Computed values

Compound & Symmetry & System & Functional & Remark & Result & measured \\
\hline
hexagonal Rh3Ni & P6_3/mmc & P = 8 GPa & PBEsol+SOC & - & magnetization M 0.55 μB per atom & - \\
orthorhombic Li3TaO4 & Pmn2_1 & P = 7.5 GPa & DFT-HSE06 & - & cell parameter a 6.768 Å; cell parameter along the b axis 5.765 Å; lattice parameter c 4.016 Å; calculated density 5.632 g/cm3; average distance from each atom to its closest neighbor 1.896 Å; minimum distance from Ta to its nearest neighbors 1.856 Å & - \\
monoclinic Pd3Pt3Ge8 & Pm & Pm configuration, 75% heteroatomic pairs & DFT-PBEsol & - & formation energy per atom -0.37 eV per atom & - \\
cubic ordered Nb3In0.5Ga0.5 & Pm-3 & +2.4% strain along [111], no Poisson relaxation & DFT-HSE06 & - & theoretical E_gap 0.00 eV & - \\
hexagonal ErAgIn & P-62m & - & DFT-PBEsol & - & formation energy per atom -0.40 eV per atom & - \\
Cr3C2 & Cmcm & +1.2% uniaxial strain along [010] & MACE-MPA-0 (machine-learned potential) & - & atomic volume 8.7 Å³ per atom & unstrained Cr3C2 (Pnma): volume 9.02 Å³/atom (diffraction) \\
cubic CrIn & Fd-3m & - & DFT-r2SCAN & - & calculated density 7.249 g/cm3; average distance from each atom to its closest neighbor 2.917 Å; cell parameter a 6.736 Å; mean In-site bond distance (CN = 8) 2.917 Å & - \\
TiW2Al5 & P4/mmm & - & optB88-vdW & doubtful: it includes the strain energy of another functional's geometry & formation energy per atom -0.15 eV per atom & - \\
trigonal NiCo4Pd & P3m1 & in the unit cell of PtCo4Pd & DFT-PBEsol & - & magnetization M 1.29 μB per atom & - \\
orthorhombic Ni4Ru3Al & Pmmm & (001) biaxial strain, ε = -0.75% & DFT-PBEsol & - & near-Fermi-level density of states (DOS, window half-width ≈ 0.2 eV) 1.140 states/eV per atom; strain energy 1.414 meV/atom; ⟨σ∥⟩ (tension positive) -2.546 GPa & - \\
tetragonal PtPd2Tl & P4/mmm & - & DFT-PBEsol & - & elastic constant C13 166.2 GPa; elastic constant C33 212.9 GPa; elastic constant C44 70.16 GPa; ν (Hill average) 0.387; longitudinal wave velocity of the polycrystalline aggregate 3.913 km s⁻¹; polycrystalline shear wave velocity 1.679 km s⁻¹ & - \\
orthorhombic ScFeC2 & Amm2 & - & RPA@PBEsol & doubtful: it includes the strain energy of another functional's geometry & formation energy per atom -0.28 eV per atom & - \\
hexagonal TaTi2C2 & P6_3/mmc & - & WC & - & near-Fermi-level density of states (DOS, window half-width ≈ 0.2 eV) 0.637 states/eV per atom & - \\
moganite (SiO2) & C2/c & +3% uniaxial strain along [100], other dimensions held & DFT-PBEsol & - & theoretical E_gap 5.59 eV & unstrained SiO2 (phase not stated): band gap 9.0 eV (300 K) \\
Zr3TiSe8 & Cmmm & +3% uniaxial strain along [010] & PET-OMat-S (machine-learned potential) & - & atomic volume 26.6 Å³ per atom & - \\
VPt4Ge3 & I4/mmm & - & DFT (LDA) & - & magnetization M 0.12 μB per atom & - \\
tetragonal Sc3RhCo2 & I4/mmm & - & DFT-r2SCAN & - & theoretical E_gap 0.00 eV & - \\
orthorhombic CsMg2Cu2As3 & Pmmm & - & SevenNet-l3i5 (machine-learned potential) & - & lowest zone-centre optic mode frequency (negative when imaginary) 38.12 1/cm & - \\
famatinite Cu3SbS4 & I-42m & uniaxial strain ∥ [110]: +0.8% & PET-MAD-S 1.6 (machine-learned potential) & - & atomic volume 19.4 Å³ per atom & unstrained Cu3SbS4 (I-42m): volume 19.55 Å³/atom (diffraction) \\
tetragonal InMo & P4/nmm & - & DFT-PBEsol & - & atomic volume 18.6 Å³ per atom & - \\
Fr4CdP2 & R-3m & - & DFT-r2SCAN & - & formation energy per atom -0.40 eV per atom & - \\
orthorhombic Pb2MgS3 & Amm2 & - & SevenNet-0 (machine-learned potential) & - & atomic volume 25.3 Å³ per atom & - \\
triclinic Li2PbMnCl6 & P-1 & ferromagnetic alignment & PBEsol+U & - & largest local magnetic moment (spin contribution) 4.445 Bohr magnetons & - \\
tetragonal Ta4Ru5 & I4/mmm & - & DFT-PBEsol & - & near-Fermi-level density of states (DOS, window half-width ≈ 0.2 eV) 0.783 states/eV per atom & - \\